We ran DD-r2SCANH with spin-orbit coupling on monoclinic HfO$_2$ in P2$_1$/c and found that its DD-r2SCANH minimum direct gap minus fundamental gap is 0.07 eV. We ran r2SCAN+rVV10 on Mn3CoSi4 in R3 and found that its theoretical density is 6.11 g/cm3, its E$_{compound}$ − E$_{competing}$ phases is 34 meV per atom, its E$_{coh}$ is 4.70 eV per atom and its density of states at the Fermi energy is 0.37 per eV per atom. We ran r²SCAN on CN$_4$Ti$_5$ in R$\bar{3}$m and found that its surface energy of the most stable facet and termination in the N-rich limit is 1.56 J m⁻² and its work function of the most stable termination of the lowest-energy surface in the N-rich limit is 2.99 eV. When GeSiZr in Cmcm is calculated with r²SCAN, the V/N is 17.5 Å^3/atom. When the neutral point defect $\mathrm{V_{Sb}}$ in Sb$_3$Te$_6$Y in P2$_1$/m is calculated with r²SCAN, the total magnetic moment difference (cell with one vacancy minus perfect cell) is 0.00 Bohr magnetons. We ran r²SCAN on Fe$_4$MgY in F$\bar{4}$3m and found that its total magnetic moment per atom is 1.52 μ_B/atom. We ran derived from a search for surface states (r2SCAN) on chalcopyrite CuGaS$_2$ (remark: may differ on a face or cut of like energy) and found that its surface-to-bulk band gap ratio (semilocal DFT) is 100 %. When spinel CdIn$_2$S$_4$ is calculated with HSE06 with spin-orbit coupling, the theoretical band gap is 2.29 eV. Experimentally, it has a band gap of 2.3 eV (thiospinel, powder, UV-vis/NIR diffuse reflectance).